PET-OMat-S (machine-learned potential) run on Al2AsSb in P3m1 finished: volume per atom = 27 A^3/atom
PET-MAD-S 1.6 (machine-learned potential) run on tantalum pentoxide in C2/m, -0.8% [010] uniaxial strain finished: volume per atom = 17 A^3/atom; vs lab value: unstrained Ta2O5 (Pmmm): volume 12.73 Å³/atom (diffraction)
r2SCAN meta-GGA run on NbN in Fm-3m finished: volume per atom = 11 A^3/atom; vs lab value: volume 10.52 Å³/atom (diffraction)
DFT (PBEsol) run on NbLi2SbO6 in R3 finished: volume per atom = 11 A^3/atom
DFT (PBE) run on CoCs3Br5 in I4/mcm, under biaxial strain of -2% in the (001) plane finished: volume per atom = 41 A^3/atom; vs lab value: unstrained CoCs3Br5 (I4/mcm): volume 37.39 Å³/atom (diffraction)
PET-OMat-S (machine-learned potential) run on face-centered cubic barium finished: volume per atom = 65 A^3/atom; vs lab value: Ba (Im-3m): volume 63.44 Å³/atom (300 K, diffraction)
DFT-LDA run on Tl3I2Br in P-6m2 finished: volume per atom = 37 A^3/atom
DFT (PBE) run on Zn3S2Se in P3m1 finished: volume per atom = 21 A^3/atom
PET-MAD-S 1.6+D3(BJ) (machine-learned potential) run on hafnium titanate in P21/m finished: volume per atom = 11 A^3/atom
DFT-LDA run on beta-PdBi2, under biaxial strain of -2.4% in the (001) plane finished: volume per atom = 23 A^3/atom; vs lab value: unstrained PdBi2 (I4/mmm): volume 24.46 Å³/atom (diffraction)
r2SCAN meta-GGA run on NiLa2SiS6 in P4/mmm, 15 GPa finished: volume per atom = 17 A^3/atom
rev-vdW-DF2 run on kappa-AlCo3C finished: volume per atom = 10 A^3/atom
DFT (PBE) run on scandium in Fm-3m finished: volume per atom = 25 A^3/atom; vs lab value: volume 23.41 Å³/atom (diffraction)
rev-vdW-DF2 run on Hf2SSe2Te in P3m1, 1 GPa finished: volume per atom = 25 A^3/atom
GFN1-xTB (tight binding) run on AlGa3As4 in P3m1, +1.2% [0001] uniaxial strain finished: volume per atom = 24 A^3/atom
DFT (PBE) run on SnY2NiS6 in P-6m2 finished: volume per atom = 23 A^3/atom
DFT (PBE) run on PbCd3S2Se2 in Pm finished: volume per atom = 30 A^3/atom
DFT (PBEsol) run on Ta2AlC3 in Cmcm finished: volume per atom = 11 A^3/atom
DFT-LDA run on CuAu-ordered AgInSe2 in P-4m2, -1.5% biaxial strain in the (110) plane finished: volume per atom = 26 A^3/atom; vs lab value: unstrained AgInSe2 (I-42d): volume 27.00 Å³/atom (diffraction)
PET-OMat-S (machine-learned potential) run on hexagonal NiMg2, under biaxial strain of +2.4% in the (11-20) plane finished: volume per atom = 18 A^3/atom; vs lab value: unstrained NiMg2 (P6222): volume 17.17 Å³/atom (diffraction)
DFT (PBE) run on In2Sc3N5 in Immm finished: volume per atom = 12 A^3/atom
r²SCAN+D3(BJ) run on Al3As2Sb in Imm2, under biaxial strain of -2% in the (001) plane finished: volume per atom = 24 A^3/atom
DFT-LDA run on NbTi2Sr3O9 in P4/mmm finished: volume per atom = 12 A^3/atom
rev-vdW-DF2 run on tin monoxide in Cmc21 finished: volume per atom = 18 A^3/atom; vs lab value: volume 19.88 Å³/atom (diffraction)